Simulation summary

Within GFN1-xTB (tight binding), B2 N1 P1 (P-6m2) (remark: doubtful: it relaxed to a cell whose proportions differ from the given one's by over 8%; without LO-TO splitting) is found to have a maximum zone-center phonon frequency (no LO-TO splitting) of 1361 cm^-1.

cubic LAO (+1.5% uniaxial strain along [111]) was studied in PET-OMAD-S (machine-learned potential) (remark: without LO-TO splitting), where its maximum zone-center phonon frequency (no LO-TO splitting) equals 642 cm^-1.

Ba1 Bi1 Ca1 O6 Y1 (F-43m) was studied in MACE-MPA-0 (machine-learned potential) (remark: without LO-TO splitting), where its maximum zone-center phonon frequency (no LO-TO splitting) equals 733 cm^-1.

Within DFT (r2SCAN), ordered Cd0.5Zn0.5S0.5Se0.5 (P3m1) (remark: without LO-TO splitting) is found to have a maximum zone-center phonon frequency (no LO-TO splitting) of 324 cm^-1.

Within DFT-PBE, As2 Cd1 Pb1 (P-4m2) (at 8 GPa) (remark: without LO-TO splitting) is found to have a maximum zone-center phonon frequency (no LO-TO splitting) of 233 cm^-1.

α-Ti (P63/mmc) (+1% uniaxial strain along [1-100]) was studied in MEAM (force field) (remark: without LO-TO splitting), where its maximum zone-center phonon frequency (no LO-TO splitting) equals 256 cm^-1.

Within MACE-MPA-0 (machine-learned potential), ordered AlSb0.5As0.5 (Pmn2_1) (remark: without LO-TO splitting) is found to have a maximum zone-center phonon frequency (no LO-TO splitting) of 319 cm^-1.

tetragonal platinum(II) sulfide (+2% biaxial strain in the (001) plane) was studied in PW91 (remark: without LO-TO splitting), where its maximum zone-center phonon frequency (no LO-TO splitting) equals 451 cm^-1.

In experiments on unstrained Ge (4-layer polytype, P63/mmc), the highest zone-centre phonon is 299 cm⁻¹ (powder, Raman). lonsdaleite germanium (+3% uniaxial strain along [11-20], other dimensions held) was studied in rev-vdW-DF2 (remark: without LO-TO splitting), where its maximum zone-center phonon frequency (no LO-TO splitting) equals 262 cm^-1.

C3 Tl4 (R-3m) was studied in DFT (LDA) (remark: without LO-TO splitting), where its maximum zone-center phonon frequency (no LO-TO splitting) equals 454 cm^-1.

ordered Ge0.5Si0.5O2 (Cmmm) (-2% uniaxial strain along [001]) was studied in rigid-ion Morse (force field) (remark: without LO-TO splitting), where its maximum zone-center phonon frequency (no LO-TO splitting) equals 1011 cm^-1.

Within DFT-PBE, Al1 As1 P2 Sb2 (I-4m2) (remark: without LO-TO splitting) is found to have a maximum zone-center phonon frequency (no LO-TO splitting) of 415 cm^-1.

Within PBE+D3(BJ), HfSSe (P3m1) (+1% uniaxial strain along [11-20]) (remark: without LO-TO splitting) is found to have a maximum zone-center phonon frequency (no LO-TO splitting) of 302 cm^-1.

Within DFT-PBE, B2 CoFe (Pm-3m) (remark: without LO-TO splitting) is found to have a maximum zone-center phonon frequency (no LO-TO splitting) of 246 cm^-1.

RbSbF6 (R-3) was studied in DFT-PBEsol (remark: without LO-TO splitting), where its maximum zone-center phonon frequency (no LO-TO splitting) equals 614 cm^-1.

Within optB88-vdW, Ag3 Bi1 (Pm-3m) (remark: doubtful: differences from other cells or methods may come from unequal k-meshes, smearings or other settings; without LO-TO splitting) is found to have a maximum zone-center phonon frequency (no LO-TO splitting) of 127 cm^-1.

Bi1 Hg3 (Fm-3m) was studied in DFT-PBEsol (remark: without LO-TO splitting), where its maximum zone-center phonon frequency (no LO-TO splitting) equals 60 cm^-1.

Measurements on BeSe (F-43m) find a highest zone-centre phonon of 501 cm⁻¹ (film, Raman scattering). zinc-blende beryllium selenide (F-43m) was studied in PBE+D3(BJ) (remark: without LO-TO splitting), where its maximum zone-center phonon frequency (no LO-TO splitting) equals 519 cm^-1.

Within DFT-PBE, ordered TiSi0.5Ge0.5 (P2/m) (+3% biaxial strain in the (001) plane) (remark: without LO-TO splitting) is found to have a maximum zone-center phonon frequency (no LO-TO splitting) of 310 cm^-1.

Within DFT (r2SCAN), Mn3 N1 Rh1 (Pm-3m) (at 12 GPa) (remark: without LO-TO splitting) is found to have a maximum zone-center phonon frequency (no LO-TO splitting) of 638 cm^-1.

rubidium hydride (P6_3/mmc) was studied in DFT (LDA) (remark: without LO-TO splitting), where its maximum zone-center phonon frequency (no LO-TO splitting) equals 607 cm^-1.

Within PBEsol+D3, cubic perovskite CsHgCl3 (+0.75% uniaxial strain along [110]) (remark: without LO-TO splitting) is found to have a maximum zone-center phonon frequency (no LO-TO splitting) of 242 cm^-1.

alpha-Mg3Bi2 (P-3m1) was studied in DFT-PBEsol (remark: without LO-TO splitting), where its maximum zone-center phonon frequency (no LO-TO splitting) equals 232 cm^-1.

ordered HfSn0.5Si0.5O4 (I-4m2) (+4.5% biaxial strain in the (100) plane, other dimensions held) was studied in DFT (r2SCAN) (remark: without LO-TO splitting), where its maximum zone-center phonon frequency (no LO-TO splitting) equals 856 cm^-1.